DFT results

At the HSE06 hybrid DFT level, Nb2MoZn (P4/mmm) shows a formation energy of -0.09 eV per atom. According to DFT (PBEsol), Mg2Si (Fm-3m) (+2% biaxial strain in the (111) plane, other dimensions held) (remark: without LO-TO splitting) has a highest zone-center phonon frequency of 276 cm⁻¹. Experimentally, unstrained Mg2Si (Fm-3m) has a highest zone-centre phonon of 267 cm⁻¹ (at 300 K). According to EAM (force field), CuNiCo (I4mm, No. 107) has a bulk modulus of 157 GPa. At the PET-MAD-S 1.6 (machine-learned potential) level, LiRbGeF$_6$ (P312, No. 149) shows a formation energy of -2.99 eV per atom. According to rVV10, TaNaOCl$_4$ (C2, No. 5) has a calculated band gap of 2.68 eV. At the PET-OMat-S (machine-learned potential) level, La2Cr2O3Te2 (I4/mmm) (remark: not the ground state) shows a bulk modulus of 69 GPa. At the HSE06 hybrid DFT level, ScGd$_5$TeO$_{12}$ (P1, No. 1) shows a mean electron effective mass of 0.67 electron masses. According to r2SCAN meta-GGA, SnZn$_2$SiO$_6$ (R3, No. 146) (remark: without LO-TO splitting) has a highest zone-center phonon frequency of 773 cm⁻¹. At the DFT (PBEsol) level, GaAuHf (F-43m, No. 216) (remark: doubtful) shows a static dielectric constant of 23.0. At the r2SCAN meta-GGA level, AuPtLa$_2$ (R-3m, No. 166) shows a lattice constant a of 4.289 Å, a lattice constant c of 21.58 Å, a density of 9.706 g/cm³ and a mean distance to the nearest neighbour of 3.023 Å. At the PET-OMAD-S (machine-learned potential) level, AuZr$_4$Ge (I422, No. 97) shows an elastic constant C44 of 53.64 GPa, a Poisson's ratio (Hill average) of 0.344, a longitudinal speed of sound in a polycrystal of 4.299 km/s, a transverse speed of sound in a polycrystal of 2.098 km/s and an elastic Debye temperature of 258.4 K. At the revTPSS level, RuNi (P4/nmm) shows a volume of 12.0 Å³ per atom.